Calculated properties

LDA run on Ti5S2Se6Te2 (P3m1), (0001) biaxial strain, ε = +2% finished: calculated bandgap energy = 0.00 eV
GGA-PBEsol run on gamma-TaNO finished: calculated bandgap energy = 2.22 eV [measured: optical gap 2.15 eV (roughly, at an unstated temperature)]
HSE06+D3(BJ) run on TiSnPtS6 (R3), -1.2% biaxial strain in the (0001) plane finished: calculated bandgap energy = 1.39 eV
rMS-RPBEl run on Os3As2 (P-3m1) finished: calculated bandgap energy = 0.00 eV